Formula & Symmetry & System & Theory & Remark & Result & observed \\
\hline
tetragonal Mn$_2$RuAg & I4/mmm, No. 139 & - & r2SCAN meta-GGA & - & magnetization M 0.0 Bohr magnetons per atom & - \\
LiCdTeBr & Pmn21 & Se on Br's site & the study of a defect (r2SCAN, against HSE06's band edges, with one trapped carrier's self-interaction removed) & - & ΔE$_f$ of the defect at midgap under optimal growth conditions for its formation -0.11 eV & - \\
hexagonal tantalum(III) nitride (TaN) & P6$_3$/mmc, No. 194 & (20$\bar{2}$3)-oriented surface & r2SCAN meta-GGA & - & surface energy 2.8 J m-2 & - \\
rhombohedral Ni$_4$ZnGa$_6$Ge$_2$ & R$\bar{3}$m, No. 166 & - & r2SCAN meta-GGA & - & magnetization M 0.0 Bohr magnetons per atom & - \\
BaPtAl & R-3m & - & r2SCAN+rVV10 & the magnetic order is undecided & magnetization M 0.1 Bohr magnetons per atom & - \\
cubic Sc$_3$TiRh$_4$SbTe$_3$ & P$\bar{4}$3m, No. 215 & (110)-oriented surface & r2SCAN+rVV10 & - & surface energy 1.4 J m-2 & - \\
tetragonal Ca$_4$CdO$_5$ & I4/m, No. 87 & - & r2SCAN meta-GGA & - & formation enthalpy -2.8 eV per atom & - \\
monoclinic Al$_5$Ta$_{24}$Se$_{49}$ & Pm, No. 6 & - & r2SCAN+D4 & - & magnetization M 0.0 Bohr magnetons per atom & - \\
tetragonal CaSnTeSe & P4/mmm, No. 123 & - & r2SCAN+rVV10 & - & density 5.16 g/cm3; formation energy with respect to competing phases 98 meV per atom; atomisation energy per atom 3.92 eV per atom & - \\
orthorhombic ZrPtGa$_2$ & Cmcm, No. 63 & - & r2SCAN meta-GGA & - & formation enthalpy -0.9 eV per atom & - \\
monoclinic Ag$_2$Te$_2$S & C2/m, No. 12 & - & r2SCAN+rVV10 & - & bulk modulus K 52 GPa & - \\
orthorhombic ordered Ba$_{0.5}$Sr$_{0.5}$Ge$_{0.5}$Si$_{1.5}$ & Pnma, No. 62 & - & HSE06 hybrid DFT & - & calculated energy band gap 1.1 eV & - \\
monoclinic Gd$_2$GeO$_5$ & P2$_1$/c, No. 14 & - & r2SCAN+rVV10 & - & density 7.20 g/cm3; formation energy with respect to competing phases 1 meV per atom; atomisation energy per atom 6.51 eV per atom & density 7.07 g/cm³ \\
orthorhombic Mg$_2$Zn$_{16}$P$_6$Se$_9$ & C222, No. 21 & - & r2SCAN+rVV10 & - & cell volume per atom 21 Å^3/atom & - \\
monoclinic VFe$_3$B$_4$ & P2$_1$/m, No. 11 & dilute solid solution of copper & r2SCAN meta-GGA & - & Cu solution energy E$_{sol}$ 1.03 eV; solution energy of Cu at the solubility limit 1.03 eV; lattice volume change per dissolved copper atom -1.7 Å³; excess of the dissolution enthalpy at saturation over its element-referenced value 0.00 eV & - \\
RbNbB2O6 & Pc & - & r2SCAN meta-GGA & - & cell volume per atom 14 Å^3/atom & volume 13.71 Å³/atom (diffraction) \\
rhombohedral K$_2$Ni$_7$O$_{14}$ & R$\bar{3}$, No. 148 & - & r2SCAN+U+rVV10 & - & density 3.99 g/cm3; formation energy with respect to competing phases 58 meV per atom & - \\
trigonal KYPt$_4$ & P$\bar{3}$m1, No. 164 & - & r2SCAN meta-GGA & - & formation enthalpy -0.7 eV per atom & - \\
DyUO4 & I41/amd & - & r2SCAN meta-GGA & - & bulk modulus K 212 GPa & - \\
monoclinic Sc$_8$C$_5$ & C2/m, No. 12 & - & r2SCAN meta-GGA & - & calculated energy band gap 0.0 eV & - \\
Ag2CdGeSe4 & Pc & - & r2SCAN+rVV10 & - & cell volume per atom 26 Å^3/atom & - \\
orthorhombic PtTi$_2$O$_6$ & Pnma, No. 62 & - & r2SCAN+U & - & formation enthalpy -2.4 eV per atom & - \\
Ta2WMo2O14 & C2/m & - & r2SCAN+rVV10 & - & magnetization M 0.0 Bohr magnetons per atom & - \\
orthorhombic La$_4$PtGa$_3$ & Pmm2, No. 25 & - & r2SCAN+rVV10 & - & density 7.45 g/cm3; formation energy with respect to competing phases 39 meV per atom; atomisation energy per atom 4.80 eV per atom; D(E$_F$) 0.85 per eV per atom & - \\
Li2 Mg1 Si1 Te4 & Pc & - & the study of doping limits (r2SCAN, against HSE06's band edges) & - & p-type pinning energy relative to the VBM 0.76 eV; CBM energy minus n-type Fermi-level pinning energy 1.06 eV; doping limit (lesser of n-type and p-type) 0.76 eV & - \\
tetragonal WPd$_8$ & I4/mmm, No. 139 & (100)-oriented surface & r2SCAN meta-GGA & - & vacuum work function 4.8 eV & - \\
orthorhombic LaNi$_4$Rh & Cmmm, No. 65 & (041)-oriented surface & r2SCAN meta-GGA & - & vacuum work function 3.7 eV & - \\
FeAlO3 & R-3 & - & HSE06 hybrid DFT & - & calculated energy band gap 3.5 eV & - \\
orthorhombic Ba$_4$Y$_2$Cu$_5$FeO$_{14}$ & Cmmm, No. 65 & interstitial O & r2SCAN meta-GGA & - & binding energy for single-O insertion 2.05 eV; effective volume of one added oxygen atom 2.0 Å³; M$_{tot}$(host cell + one O atom) − M$_{tot}$(host cell) 0.00 μ_B; absolute value of the volume change upon addition of a single oxygen atom 2.0 Å³ & - \\
tetragonal Ba$_2$Nb$_2$O$_5$N & P4/mmm, No. 123 & - & DFT (PBEsol) & - & density 6.79 g/cm3; formation energy with respect to competing phases -8 meV per atom; D(E$_F$) 0.19 per eV per atom & - \\
tetragonal strontium oxyorthosilicate (Sr$_3$SiO$_5$) & I4/mcm, No. 140 & neutral vacancy on the O sublattice & r2SCAN meta-GGA & - & net magnetic moment of the vacancy supercell relative to the pristine supercell 0.00 μ_B & - \\
Bi2Sc4N3 & P-3m1 & - & r2SCAN meta-GGA & - & formation enthalpy -1.6 eV per atom & - \\